DFT results

Q: What does r2SCAN give for Co10Au2In3Bi (Pmmm)?
A: The electronic density of states near the Fermi level (within about 0.4 eV) is 0.615 states/eV per atom, the spin polarization ratio near the Fermi energy is -44.14 % and the highest spin moment of any atom is 2.004 μ_B.

Task: estimate the PBEsol+DMFT result for CrRuIrGa (R3m) (under uniaxial strain of -2% in the [1-100] direction).
Answer: maximum long-time d-shell magnetic moment in the paramagnetic phase 2.440 μ_B and highest instantaneous on-site magnetic moment of the d electrons 2.866 μ_B

Task: estimate the HSEsol result for SrScIr2Ga2 (P-3m1).
Answer: electronic density of states near the Fermi level (within about 0.2 eV) 0.243 states/eV per atom, polycrystalline shear modulus in the Voigt-Reuss-Hill approximation 48.71 GPa, polycrystalline Young's modulus (Hill) 123.8 GPa, C11 210.0 GPa, C12 93.06 GPa and C13 36.92 GPa

Task: estimate the vdW-DF-cx result for VPtS3Se (Pm) (remark: doubtful: it includes the strain energy of another functional's geometry).
Answer: enthalpy of formation -0.76 eV atom⁻¹

Task: estimate the HSE06 result for Ag3Cl5 (C2/m) (+3% uniaxial strain along [010], other dimensions held).
Answer: electronic density of states near the Fermi level (within about 0.2 eV) 0.176 states/eV per atom

Q: What does vdW-DF-cx give for C4H5N3O2 (P1) (P = 4 GPa)?
A: The mh* (harmonic average over directions) is 1.578 m_e.

Q: What does PBEsol+U give for Ca2CuO3 (Immm) (P = 15 GPa)?
A: The electronic density of states near the Fermi level (within about 0.2 eV) is 0.110 states/eV per atom.

Q: What does HSE06 give for CrFe2Al (P4/mmm)?
A: The electronic density of states near the Fermi level (within about 0.2 eV) is 0.428 states/eV per atom and the mean Fermi speed is 3.391 10⁵ m/s.

Task: estimate the HSE06 result for Ca2Al2O5 (Immm) (fixed Sr2Al2O5 cell).
Answer: mean NN distance 1.888 Å and average nearest-neighbor distance at the 6-coordinate Ca site 2.515 Å

Task: estimate the rVV10 result for SnSbAs2 (R3m) (remark: without LO-TO splitting).
Answer: maximum zone-center phonon frequency (no LO-TO splitting) 191 1/cm

Task: estimate the r2SCAN result for PtCoSi4 (R-3m).
Answer: volume per atom 14.2 A^3/atom

Q: What does HSE06 give for beta-Zr (Im-3m)?
A: The volume per atom is 22.9 A^3/atom.
In the lab, it shows a volume of 23.72 Å³/atom (diffraction).

Q: What does r2SCAN give for W3CrO12 (I4mm)?
A: The ρ_calc is 6.019 g/cc, the mean NN distance is 1.779 Å, the a-axis length is 7.389 Å, the cell length c is 8.038 Å and the average nearest-neighbor distance at the 5-coordinate Cr site is 1.781 Å.

Task: estimate the GW (G0W0 from r2SCAN) result for Br (Cmce).
Answer: computed E_gap 2.53 eV

Task: estimate the r2SCAN result for Mg5Sn3 (P4/mmm) (fixed Cd5Sn3 cell).
Answer: mean NN distance 3.220 Å and average nearest-neighbor distance at the 12-coordinate Mg site 3.247 Å

Task: estimate the HSE06+D3 result for Hf4SnS9Se (P3m1) (P = 6 GPa).
Answer: electron effective mass 0.49 m_e

Task: estimate the r2SCAN result for Mo3Al2C (P4132).
Answer: a-axis length 6.857 Å, ρ_calc 7.290 g/cc, mean NN distance 2.285 Å and shortest Al–neighbor distance in the first coordination shell 2.552 Å
Measurements on Mo3Al2C (P4132) find a = 6.863 Å (polycrystal, X-ray Rietveld refinement).

Q: What does PBEsol give for Li3MgAl4 (P-4m2)?
A: The enthalpy of formation is -0.08 eV atom⁻¹.

Task: estimate the HSE06 result for KLiMnO2 (C2/m) (ferromagnetic).
Answer: highest spin moment of any atom 4.176 μ_B

Q: What does LDA give for Y2FeNiGe4 (Amm2) (remark: doubtful: it includes the strain energy of another functional's geometry)?
A: The enthalpy of formation is -0.72 eV atom⁻¹.

Q: What does SevenNet-l3i5 (machine-learned potential) give for TiNb5Ir2 (P-4m2)?
A: The enthalpy of formation is -0.44 eV atom⁻¹.

Q: What does mTASK give for SrRuTeO6 (P312) (-2.25% biaxial (0001) strain at constant perpendicular cell length)?
A: The highest spin moment of any atom is 1.599 μ_B.

Task: estimate the MACE-MPA-0 (machine-learned potential) result for Li2HfSSe2 (C2/m).
Answer: volume per atom 21.4 A^3/atom

Task: estimate the MACE-MPA-0 (machine-learned potential) result for Co6PdNi5 (Immm).
Answer: bulk modulus B 213 GPa